Computed values

Formula & Space group & System & Functional & Atomic volume [Å3/atom] & expt. \\
\hline
AgNaSe$_4$Y$_2$ & P2/m & uniaxially strained by -1% along [010] & HSE06 & 24.8 & - \\
Cu3Au-type Cu$_3$Pd & - & - & LAK & 13.4 & volume = 12.56 Å³/atom (diffraction) \\
CGe$_3$Si$_3$Ta & Pmm2 & - & HSE06 & 18.9 & - \\
Hf3S3Se2Te & P3m1 & - & r²SCAN+rVV10 & 24.6 & - \\
NbRu$_2$Ta$_3$ & Amm2 & - & PBEsol & 16.2 & - \\
AsIn$_3$NP & P3m1 & P = 2 GPa & r2SCAN & 22.4 & - \\
SrRuRhAs2 & I-4m2 & - & optB88-vdW & 20.2 & - \\
CoIrV$_6$ & Pm-3 & - & HISS & 12.6 & - \\
AlCdGaSSeTe$_2$ & P1 & - & r2SCAN & 28.7 & - \\
Sc4HfTiIr6 & C2/m & - & HSEsol & 16.0 & - \\
magnesium silicon nitride & R-3m & - & SOGGA & 12.8 & - \\
Mg$_2$Pd$_3$Sb & P-3m1 & ε$_{biax}$ = -2.4% in the (0001) plane & HSE06 & 16.1 & - \\
Ge$_3$SeSnTe$_3$ & Pm & ε$_{biax}$ = -1% in the (001) plane & r²SCAN+rVV10+SOC & 27.9 & - \\
anti-ReO3-type trisodium nitride & - & - & LDA & 24.6 & volume = 26.37 Å³/atom (293 K, diffraction) \\
Ga$_4$Sb$_2$SnTe & I-42m & P = 4 GPa & HSE06 & 27.5 & - \\
AuSn$_2$ & Pnnm & ε$_{biax}$ = +4.5% in the (010) plane & HSE06 & 26.3 & unstrained AuSn2 (Pbca): volume = 23.72 Å³/atom (diffraction) \\
VW & P21/m & - & PBEsol & 14.3 & - \\
CNNaO & R-3 & - & SevenNet-0 (machine-learned potential) & 19.4 & - \\
Cl$_6$Cs$_2$LiTl & Fm-3m & - & AM05 & 28.8 & - \\
carbon & R-3m & uniaxially strained by +3.6% along [0001] & LDA & 9.2 & unstrained C (Fd-3m): volume = 5.67 Å³/atom (293 K, diffraction) \\
Mo$_5$Nb$_2$W & I4/mmm & - & WC & 16.0 & - \\
Al$_3$Fe$_2$ & P-3m1 & - & PET-OMat-S (machine-learned potential) & 14.3 & - \\
Al$_5$As$_3$InSb$_3$ & P3m1 & - & rev-vdW-DF2 & 27.5 & - \\
anticotunnite lithia & - & uniaxially strained by +1% along [010] & rigid-ion Morse (force field) & 7.8 & unstrained Li2O (Fm-3m): volume = 8.18 Å³/atom (diffraction) \\